Calculated properties

We ran DFT-PBEsol on InAlSb2 in Pmn21 (+1.5% biaxial strain in the (100) plane) and found that its lowest optical phonon frequency at Γ (imaginary shown as negative) is 28.35 cm^-1.
We ran HSEsol on a sheet of MoTe<sub>2</sub> and found that its electron affinity is 3.58 eV.
When SrCaTi2O6 in I-42m (-4.5% biaxial strain in the (001) plane) is calculated with optB88-vdW, the reciprocal of the direction-averaged inverse hole effective mass is 0.864 m0, the elastic strain energy is 49.77 meV atom⁻¹ and the average in-plane normal stress (+ tensile, − compressive) is -15.82 GPa.
We ran DFT (LDA) on orthorhombic SnNiCuPd in Pmn2<sub>1</sub>, #31 and found that its mean density of states in a window of roughly ±0.2 eV centred on E<sub>F</sub> is 0.477 states/eV per atom.
We ran DFT-PBEsol on a sheet of SiP and found that its electron affinity is 4.01 eV.
When orthorhombic Pb<sub>2</sub>AsTaO<sub>6</sub> in Pmm2, #25 is calculated with DFT-PBE, the formation enthalpy is -1.70 eV per atom.
We ran DFT-PBEsol on hexagonal SnTe in P6<sub>3</sub>/mmc, #194 and found that its volume per atom is 38.9 Å3/atom. When SnTe (Fm-3m) is measured, the volume is 31.55 Å³/atom (diffraction).
When cubic NiScP in F-43m, #216 is calculated with MACE-MPA-0 (machine-learned potential), the formation enthalpy is -1.03 eV per atom.
We ran DFT (LDA) on orthorhombic Ti<sub>2</sub>SeS in Pmm2, #25 (+2.4% biaxial strain in the (010) plane) and found that its length of lattice vector a is 3.322 angstrom, its cell parameter along the b axis is 3.219 angstrom, its c lattice constant is 5.817 angstrom, its density ρ is 5.520 g cm⁻³, its average nearest-neighbor distance is 2.498 angstrom and its shortest S–X distance (X in the first shell) is 2.479 angstrom.
When tetragonal ZnHgOsCr in P4mm, #99 (at 8 GPa) is calculated with DFT (r2SCAN), the mean density of states in a window of roughly ±0.2 eV centred on E<sub>F</sub> is 0.711 states/eV per atom, the ⟨v<sub>F</sub>⟩ is 3.090 10⁵ m/s, the spin polarization near the Fermi level is 65.86 % and the highest spin moment of any atom is 3.476 Bohr magnetons.
When stishovite (SiO<sub>2</sub>) is calculated with DFT-PBE, the relative energy E<sub>rel</sub> (reference: Ima2 structure) is 193.3 meV atom⁻¹.
When rhombohedral Ge<sub>3</sub>Bi<sub>2</sub>Te<sub>6</sub> in R3m, #160 (+1% biaxial strain in the (0001) plane) is calculated with DFT (LDA), the volume per atom is 29.4 Å3/atom. In experiments on unstrained Ge3Bi2Te6 (R3m), the volume is 28.37 Å³/atom (diffraction).
We ran DFT-PBE on YIn2AlN4 in I4/mmm (at 8 GPa) (remark: without LO-TO splitting) and found that its maximum zone-center phonon frequency (no LO-TO splitting) is 606 cm^-1.
We ran DFT-PBEsol on orthorhombic VTiO<sub>4</sub> in Pmmm, #47 (-1% biaxial strain in the (001) plane) and found that its magnetic moment is 0.17 μ_B/atom.
We ran PET-OMAD-S (machine-learned potential) on trigonal ZnCd<sub>2</sub>SeTe<sub>2</sub> in P3m1, #156 (+1.6% biaxial strain in the (10-10) plane) and found that its volume per atom is 30.6 Å3/atom.
We ran DFT (r2SCAN) on Li2W2O7 in P-1 (+1% biaxial strain in the (001) plane) (remark: doubtful: two programs disagree under PBEsol) and found that its reciprocal of the direction-averaged inverse hole effective mass is 4.962 m0.